[r2SCAN+rVV10] orthorhombic KZnAuTe2 (space group Cmme, orthorhombic): K-site Vzz = 1.27 ×10²¹ V/m², EFG asymmetry parameter η at the K site = 0.54, magnitude of the K quadrupole coupling constant = 1.85 MHz, highest nuclear quadrupole resonance frequency of potassium = 0.968 MHz, Zn-site Vzz = -1.05 ×10²¹ V/m², EFG asymmetry parameter η at the Zn site = 0.22
[r2SCAN+rVV10] orthorhombic LiTl2SnBr5 (space group Cmc21, orthorhombic): bromine 4p occupation number per atom = 5.4, bromine 4p band centre (filled states only, valence band top at zero) = -2.02 eV
[r2SCAN] orthorhombic Cu3Zn5 (space group Cmmm, orthorhombic): plasma frequency = 9.00 eV, root-mean-square Fermi velocity = 13.9 ×10⁵ m/s, ρ0λ product = 8.64 ×10⁻¹⁶ Ω m², minimum unscreened plasma frequency = 8.88 eV, ωp,max = 9.14 eV, resistivity scaling figure of merit ρλ for the best axis = 8.25 ×10⁻¹⁶ Ω m²
[r2SCAN] CsCu2Sc3Se6 (space group C2/m): enthalpy of formation = -1.51 eV atom⁻¹
[r2SCAN] Sr3Mg2Sn9 (space group Immm): unscreened intraband plasma energy = 3.91 eV, lowest bare plasma energy over all polarisations = 3.46 eV, position of the lowest plasmon resonance = 12.37 eV, localised surface plasmon Q factor (−ε1/ε2) for 633 nm light = 0.25, fraction of incident sunlight absorbed by an opaque specimen = 34 %, T_vis of a 10 nm film = 19 %
[r2SCAN] hexagonal Ba2Mg6Ga3 (space group P-62m, hexagonal): volume per atom = 27.6 Å³ per atom
[r2SCAN+U] tavorite lithium iron hydroxyphosphate: effective mass of holes at 17° to the bc-plane normal = 3.0 m_0, effective hole mass along a direction tilted 21° from the c axis = 8.9 m_0, hole effective mass mh* at 16° from [010] = 17 m_0
[r2SCAN] orthorhombic La2SbS5 (space group Pbam, orthorhombic): lanthanum 5d occupation number per atom = 1.7, lanthanum 4f occupation number per atom = 0.2, lanthanum 4f band centre (filled states only, Fermi level at zero) = -2.15 eV, antimony 5s occupation number per atom = 1.7, antimony 5s band centre (filled states only, Fermi level at zero) = -9.00 eV, antimony 5p occupation number per atom = 2.3
[r2SCAN] Mg5IrAu2 (space group Pbam): Ir 5d projected DOS at the Fermi level (states/eV per Ir atom) = 0.32, Au 5d projected DOS at the Fermi level (states/eV per Au atom) = 0.026
[r2SCAN] orthorhombic HfPt6Cu5 (space group Cmmm, orthorhombic): enthalpy of formation = -0.47 eV atom⁻¹
[r2SCAN] rhombohedral Nb3Ru4Ge (space group R-3m, rhombohedral): unscreened intraband plasma energy = 2.76 eV, lowest bare plasma energy over all polarisations = 2.12 eV, position of the lowest plasmon resonance = 23.22 eV, fraction of incident sunlight absorbed by an opaque specimen = 41 %, T_vis of a 10 nm film = 12 %, spectral width of the hyperbolic regime = 0.00 eV
[r2SCAN] VO2F (space group Cc): electron DOS effective mass = 9.6 m_0, effective conduction band density of states (300 K) = 7.5e+20 per cm³, energy separation to the next conduction band = 0.04 eV, hole effective mass mp* = 7.9 m_0, density of states effective mass of holes = 9.4 m_0, VB effective density of states at 300 K = 7.2e+20 per cm³
[r2SCAN+rVV10] trigonal Rb3LiSc2Cl9 (space group P-3m1, trigonal): Sc 3d projected DOS at the Fermi level (states/eV per Sc atom) = 1.96, Cl 3p projected DOS at the Fermi level (states/eV per Cl atom) = 0.033
[r2SCAN+rVV10] C14H13NO2 (space group P-1): N-site Vzz = -8.41 ×10²¹ V/m², EFG asymmetry parameter η at the N site = 0.41, magnitude of the N quadrupole coupling constant = 4.16 MHz, highest nuclear quadrupole resonance frequency of nitrogen = 3.54 MHz
[r2SCAN] trigonal Ag3O (space group P-31m, trigonal): volume per atom = 15.2 Å³ per atom; vs measured: volume 15.16 Å³/atom (diffraction)
[r2SCAN+U] triclinic NiFe5(PO4)6 (space group P1, triclinic): mass density = 3.54 g/cm³
[r2SCAN+rVV10] triclinic C26H26Br2CuN6O2S2 (space group P-1, triclinic): nitrogen 2p occupation number per atom = 3.4, nitrogen 2p band centre (filled states only, valence band top at zero) = -6.02 eV, hydrogen 1s occupation number per atom = 0.6, hydrogen 1s band centre (filled states only, valence band top at zero) = -6.46 eV, copper 3d occupation number per atom = 9.3, copper 3d band centre (filled states only, valence band top at zero) = -2.74 eV
[r2SCAN] La3Pd2Zn2Ge4 (space group Immm): average Bader volume of La = 22.3 Å³, average Bader volume of Pd = 23.5 Å³, average Bader volume of Zn = 16.0 Å³, average Bader volume of Ge = 22.5 Å³
[r2SCAN+rVV10] tetragonal CsK3H4 (space group I4/mmm, tetragonal): VB1–VB2 splitting = 0.12 eV
[r2SCAN+rVV10] BaLa4Te5 (space group C2/m): ⟨q_Bader⟩(Ba) = 1.27 e, ⟨q_Bader⟩(La) = 1.52 e, ⟨q_Bader⟩(Te) = -1.47 e
[r2SCAN] Ti10Sb6P (space group P-31m): DOS(EF) = 0.59 per eV per atom
[r2SCAN+rVV10] Ce4O4I3Cl (space group P4mm): dNN(Ce–O) = 2.35 Å, dNN(Ce–Cl) = 3.17 Å, dNN(Ce–I) = 3.42 Å
[r2SCAN+rVV10] orthorhombic La5TeS4 (space group Immm, orthorhombic): La 5d projected DOS at the Fermi level (states/eV per La atom) = 0.80, La 4f projected DOS at the Fermi level (states/eV per La atom) = 0.20, Te 5s projected DOS at the Fermi level (states/eV per Te atom) = 0.003, Te 5p projected DOS at the Fermi level (states/eV per Te atom) = 0.072, S 3p projected DOS at the Fermi level (states/eV per S atom) = 0.064
[r2SCAN] monoclinic Y6SbAs2S3 (space group C2/m, monoclinic): magnitude of the As quadrupole coupling constant = 14.7 MHz, highest nuclear quadrupole resonance frequency of arsenic = 7.35 MHz